{"formula": "Ag (silver)", "experiment": "volume 17.05 Å³/atom (293 K, diffraction)", "xc": "GGA-PBEsol", "volume per atom [Å³/atom]": 16.6}
{"formula": "ordered Ga0.5Al0.5Bi", "sg": "P-4m2", "xc": "GGA-PBEsol", "volume per atom [Å³/atom]": 31.8}